Simulation summary

compound & symmetry & system & functional & remark & result & measured \\
\hline
monoclinic Ge₂H₁₂Al₂N₂ & P2₁/c & - & rVV10 & - & formation energy -0.12 eV per atom & - \\
LaLu2TaO7 & Cmcm & - & MACE-MPA-0 (machine-learned potential) & - & volume 13.5 Å³ per atom & - \\
monoclinic Mg₂MnWO₆ & P2₁/c & - & r²SCAN & - & magnetic moment 0.50 μB per atom & - \\
orthorhombic PdO₂F & C222₁ & - & r²SCAN & - & bulk modulus 83 GPa & - \\
ScGeBiTe4 & - & sheet, +0.75% biaxial strain in its plane & HSEsol & doubtful & ionization energy 6.26 eV & - \\
trigonal tantalum dioxide (TaO₂) & P3̄m1 & - & RPA@r2SCAN & - & formation energy -2.38 eV per atom & - \\
antimony trisulfide (Sb₂S₃) & - & 2D sheet & GGA-PBEsol & - & ionization energy 5.37 eV & - \\
BaPbHfNbO6 & P42/mmc & - & MACE-MPA-0 (machine-learned potential) & - & volume 14.4 Å³ per atom & - \\
orthorhombic LaPt₄In & Cmmm & - & r2SCAN+rVV10 & - & volume 19.4 Å³ per atom & - \\
orthorhombic perovskite yttrium scandate & - & uniaxial strain ε = +1.5% along [100] & r²SCAN & - & longest distance from Sc to its first shell of neighbours 2.125 Å; mean transverse strain -0.488 % & - \\
orthorhombic LaPdSi₂ & Cmcm & +0.75% (001) biaxial strain & GGA-PBEsol & - & density of states within about 0.2 eV of the Fermi level 0.414 states/eV per atom; energy relative to the unstrained cell 1.244 meV/atom; mean in-plane stress, positive in tension 1.364 GPa & - \\
monoclinic Zr₃S₄Te₂ & C2/m & - & rVV10 & - & lowest optical phonon at the zone centre (negative if imaginary) 54.86 cm⁻¹ & - \\
Al5C3N & P63mc & - & r2SCANh & - & calculated band gap 1.71 eV & Al5C3N (alloy, P63/mmc): band gap 2.2 eV \\
tetragonal Li₈Ge & I4/mmm & - & LDA (VWN) & - & density of states within about 0.2 eV of the Fermi level 0.338 states/eV per atom & - \\
orthorhombic NbMoWReSe₈ & Pmm2 & - & rVV10 & - & volume 21.6 Å³ per atom & - \\
trigonal NbHf₂Se₂Te₄ & P3m1 & - & r2SCAN+rVV10 & - & formation energy -0.80 eV per atom & - \\
monoclinic In₄Ga₂AlAs₇ & C2 & +0.8% (001) biaxial strain & HSE & - & lattice constant a 13.36 Å; lattice constant b 5.964 Å; lattice constant c 9.270 Å; density 5.220 g/cm³; mean distance to the nearest neighbour 2.523 Å; shortest distance from In to its first shell of neighbours 2.633 Å & - \\
hexagonal BaRu₃Cu₂ & P6/mmm & - & HSEsol & - & density of states within about 0.2 eV of the Fermi level 0.645 states/eV per atom; shear modulus (Hill average) 36.72 GPa; Young's modulus (Hill average) 102.0 GPa; elastic constant C11 212.2 GPa; elastic constant C12 185.2 GPa; elastic constant C13 86.99 GPa & - \\
cubic LuMg₂La & Fm3̄m & - & SevenNet-0 (machine-learned potential) & - & formation energy -0.08 eV per atom & - \\
rock-salt neptunium antimonide & - & - & MS-PBEl & - & magnetic moment 1.97 μB per atom & - \\
orthorhombic Ta₂Se₅ & Pmmn & - & rVV10 & - & electron effective mass 0.62 electron masses & - \\
monoclinic carbon (C) & C2/m & uniaxial strain ε = +0.5% along [100] & r²SCAN & - & electron effective mass 0.43 electron masses & unstrained C (diamond, Fd-3m): electron mass 0.386 m_e (single crystal, conductivity, time-resolved cyclotron resonance) \\
tetragonal Zr₄PtCu & I422 & - & MACE-MPA-0 (machine-learned potential) & without LO-TO splitting & highest zone-center phonon 204 cm⁻¹ & - \\
BaCoSeSO8 & Cm & spins up-up-down & LDA & - & magnetic moment 0.08 μB per atom & - \\